Crystal, Symmetry, Case, experimental value, Functional, Result
chalcopyrite CuInSe2, I-42d, -, "shear modulus 21.81 GPa (polycrystal, 295 K, from pulse-echo speeds of sound), Young's modulus 68.8 GPa (chalcopyrite, ultrasound)", PBEsol, shear modulus (Hill average) 22.49 GPa; Young's modulus (Hill average) 60.29 GPa; elastic constant C11 80.45 GPa; elastic constant C12 53.94 GPa; elastic constant C13 54.05 GPa; elastic constant C33 81.21 GPa
delafossite CuInO2, R-3m, -, -, PBEsol, shear modulus (Hill average) 36.56 GPa; Young's modulus (Hill average) 100.6 GPa; elastic constant C11 178.4 GPa; elastic constant C12 79.28 GPa; elastic constant C13 108.8 GPa; elastic constant C33 336.5 GPa
Ta2CSi, Pmm2, -, -, MACE-MPA-0 (machine-learned potential), shear modulus (Hill average) 51.96 GPa; Young's modulus (Hill average) 142.5 GPa; Poisson's ratio (Hill average) 0.371; longitudinal speed of sound in a polycrystal 4.692 km/s; transverse speed of sound in a polycrystal 2.124 km/s; elastic Debye temperature 292.5 K
monoclinic ZrO2, P21/c, -, "shear modulus 97 GPa (baddeleyite), Young's modulus 241 GPa (monoclinic), Poisson's ratio 0.3 (monoclinic, ceramic); ZrO2 (phase not stated): longitudinal speed of sound 7020 m/s, or 7.02 km/s (ceramic, sample density 5.70 g/cm3), transverse speed of sound 3660 m/s, or 3.66 km/s (ceramic, sample density 5.70 g/cm3)", PET-OMAD-S (machine-learned potential), shear modulus (Hill average) 83.09 GPa; Young's modulus (Hill average) 212.0 GPa; Poisson's ratio (Hill average) 0.275; longitudinal speed of sound in a polycrystal 6.756 km/s; transverse speed of sound in a polycrystal 3.761 km/s; elastic Debye temperature 550.7 K
RuRhAgAl, F-43m, -, -, MACE-MPA-0 (machine-learned potential), shear modulus (Hill average) 50.59 GPa; Young's modulus (Hill average) 137.5 GPa; elastic constant C11 214.6 GPa; elastic constant C12 137.2 GPa; elastic constant C44 60.47 GPa; Poisson's ratio (Hill average) 0.359
rock-salt LiBr, Fm-3m, -, "shear modulus 15.02 GPa (NaCl structure, polycrystal, 298 K, Voigt-Reuss-Hill average of single-crystal constants, from single-crystal elastic constants), Young's modulus 37.67 GPa (NaCl structure, polycrystal, 298 K, Voigt-Reuss-Hill average of single-crystal constants, from single-crystal elastic constants), C11 39.4 GPa (300 K), C12 18.8 GPa (single crystal, 298 K), C44 18.85 GPa (NaCl type, single crystal, 300 K, adiabatic)", PBEsol, shear modulus (Hill average) 19.14 GPa; Young's modulus (Hill average) 47.08 GPa; elastic constant C11 53.13 GPa; elastic constant C12 16.94 GPa; elastic constant C44 19.88 GPa
barium sulfide (BaS), Fm-3m, on the lattice of SrS, -, MACE-MPA-0+D3(BJ) (machine-learned potential), shear modulus (Hill average) 31.90 GPa; Young's modulus (Hill average) 85.22 GPa; elastic constant C11 217.8 GPa; elastic constant C12 20.95 GPa; elastic constant C44 11.38 GPa; Poisson's ratio (Hill average) 0.336
cubic zinc telluride, -, +0.8% biaxial strain in the (001) plane, "ZnTe (F-43m): Young's modulus 61 GPa (literature aggregate value); unstrained ZnTe (F-43m): shear modulus 23 GPa (polycrystal, 298 K), Poisson's ratio 0.3 (isotropic average of measured elastic constants), longitudinal speed of sound 3.8 km/s (298 K)", PBEsol, shear modulus (Hill average) 24.05 GPa; Young's modulus (Hill average) 62.24 GPa; energy relative to the unstrained cell 0.391 meV/atom; Poisson's ratio (Hill average) 0.294; longitudinal speed of sound in a polycrystal 3.798 km/s
ordered GaP0.75As0.25, R3m, -, -, PBEsol, shear modulus (Hill average) 50.75 GPa; Young's modulus (Hill average) 125.9 GPa; elastic constant C11 157.4 GPa; elastic constant C12 47.47 GPa; elastic constant C13 37.78 GPa
ordered Mg0.5Zn0.5Te, P-4m2, -4.5% biaxial strain in the (001) plane, -, PBEsol, shear modulus (Hill average) 13.84 GPa; Young's modulus (Hill average) 38.07 GPa; elastic constant C11 81.45 GPa; elastic constant C12 26.29 GPa; elastic constant C13 41.42 GPa
GaB3As4, P-43m, -, -, PBEsol, shear modulus (Hill average) 89.51 GPa; Young's modulus (Hill average) 213.3 GPa; highest zone-centre vibration of the computed cell 639.6 cm⁻¹; energy of mixing from GaAs and BAs in the F-43m structure 172.2 meV/atom; Poisson's ratio (Hill average) 0.191; Vickers hardness (empirical estimate) 13.52 GPa
InBN2, P-4m2, +1% biaxial strain in the (001) plane, -, PBEsol, shear modulus (Hill average) 112.1 GPa; Young's modulus (Hill average) 285.4 GPa; elastic constant C11 374.5 GPa; elastic constant C12 71.52 GPa; elastic constant C13 151.1 GPa
C40 chromium disilicide, P6222, -, "shear modulus 153.3 GPa (single crystal), Young's modulus 354.6 GPa, C11 372.2 GPa (single crystal), C12 45.3 GPa (single crystal), C13 82.6 GPa (single crystal)", PBEsol, shear modulus (Hill average) 167.2 GPa; Young's modulus (Hill average) 396.9 GPa; elastic constant C11 434.5 GPa; elastic constant C12 73.65 GPa; elastic constant C13 111.9 GPa
Ga3P2Sb, I-4m2, -, -, PBEsol, shear modulus (Hill average) 42.60 GPa; Young's modulus (Hill average) 106.5 GPa; elastic constant C11 137.7 GPa; elastic constant C12 24.91 GPa; elastic constant C13 50.44 GPa
ordered Ta0.5Nb0.5N, P-6m2, -, -, r2SCAN, shear modulus (Hill average) 244.2 GPa; Young's modulus (Hill average) 592.6 GPa; elastic constant C11 642.1 GPa; elastic constant C12 208.7 GPa; elastic constant C13 143.2 GPa; elastic constant C33 837.0 GPa
wurtzite magnesium sulfide, P63mc, -, -, PET-OMAD-S (machine-learned potential), shear modulus (Hill average) 15.41 GPa; Young's modulus (Hill average) 42.32 GPa; elastic constant C11 78.72 GPa; elastic constant C12 48.28 GPa; elastic constant C13 44.77 GPa; elastic constant C33 69.58 GPa
half-Heusler HfPdSn, F-43m, -, -, PBEsol, shear modulus (Hill average) 64.06 GPa; Young's modulus (Hill average) 166.5 GPa; elastic constant C11 208.1 GPa; elastic constant C12 103.6 GPa; elastic constant C44 73.42 GPa
ordered Mg0.75Cd0.25Te, P-43m, -, -, PET-OMAD-S (machine-learned potential), shear modulus (Hill average) 10.10 GPa; Young's modulus (Hill average) 27.89 GPa; highest zone-centre vibration of the computed cell 261.4 cm⁻¹; energy of mixing from CdTe and MgTe in the F-43m structure 3.292 meV/atom; Poisson's ratio (Hill average) 0.380; longitudinal speed of sound in a polycrystal 3.485 km/s
half-Heusler MgPtSb, -, -, -, PET-OMAD-S (machine-learned potential), shear modulus (Hill average) 34.70 GPa; Young's modulus (Hill average) 92.81 GPa; elastic constant C11 134.6 GPa; elastic constant C12 75.52 GPa; elastic constant C44 38.64 GPa; Poisson's ratio (Hill average) 0.338
tetragonal barium molybdate, -, at 12 GPa, -, PBEsol, shear modulus (Hill average) 21.96 GPa; Young's modulus (Hill average) 61.81 GPa; elastic constant C11 152.2 GPa; elastic constant C12 132.0 GPa; elastic constant C13 87.23 GPa
CoCuAl3, P3m1, -, -, MACE-MPA-0 (machine-learned potential), shear modulus (Hill average) 80.12 GPa; Young's modulus (Hill average) 200.7 GPa; elastic constant C11 230.8 GPa; elastic constant C12 82.48 GPa; elastic constant C13 75.07 GPa; elastic constant C33 295.0 GPa
AlBN2, P-4m2, -, -, PBEsol, shear modulus (Hill average) 178.4 GPa; Young's modulus (Hill average) 438.2 GPa; elastic constant C11 565.1 GPa; elastic constant C12 42.66 GPa; elastic constant C13 173.2 GPa
alpha-magnesium hydride, -, +2.25% shear strain between [001] and [100], -, PBEsol, shear modulus (Hill average) 32.53 GPa; Young's modulus (Hill average) 80.65 GPa; energy relative to the unstrained cell 0.579 meV/atom; shear stress 0.820 GPa; Poisson's ratio (Hill average) 0.240